Calculated properties

Formula	Space group	System	lab value	Theory	Result
Al₂MgSiN₄	I4̄2m	-	-	HSE06	magnetic moment 0.00 μB per atom
Sc₂B₂Se	R3̄m	-	-	r²SCAN	magnetic moment 0.00 μB per atom
ZrTiTe4	P-3m1	-	-	r2SCAN+D4	magnetic moment 0.00 μB per atom
hexagonal tungsten mononitride	P6̄m2	-	bulk modulus 342 GPa (powder, hydrostatic volume compression)	r²SCAN	bulk modulus 402 GPa
Ti₂CN	R3̄m	-	-	r²SCAN	magnetic moment 0.00 μB per atom
WSi₂ (tungsten silicide)	F222	spin-paired calculation	WSi2 (MoSi2-type, C11b, I4/mmm): formation enthalpy -92 kJ/mol (298 K)	r²SCAN	formation energy -0.28 eV per atom
Sn₄CaTe₅	P4/mmm	(001) surface	-	r2SCAN+rVV10	surface energy 0.34 J/m²
BiLiGeS₄	P4/nnc	-	-	r²SCAN	electronic permittivity by r2SCAN 7.06
PtK₄	Cmcm	-	-	r2SCAN+rVV10	density 2.11 g/cm³; cohesive energy 1.97 eV/atom
ScSbO₄	Cmmm	-	-	r²SCAN	bulk modulus 193 GPa
Mn₂PbTlSeBr₅	P2₁/m	-	-	r2SCAN+U+rVV10	largest atomic moment 4.52 μB; magnetisation 0.00 T; lead of parallel spins over the best other order -1 meV per magnetic atom
CuZn2	Cmcm	-	-	r2SCAN+rVV10	bulk modulus 127 GPa
NbAu4	I4/m	-	-	r2SCAN, from the Fermi surface	mean plasma frequency 3.32 eV
TaLiCs₂O₄	Fddd	-	-	r2SCANh	volume 21.6 Å³ per atom
cubic boron nitride	-	-	-	r2SCANh	magnetic moment 0.00 μB per atom
SrRh2O4	P21/m	-	-	r²SCAN	calculated band gap 1.73 eV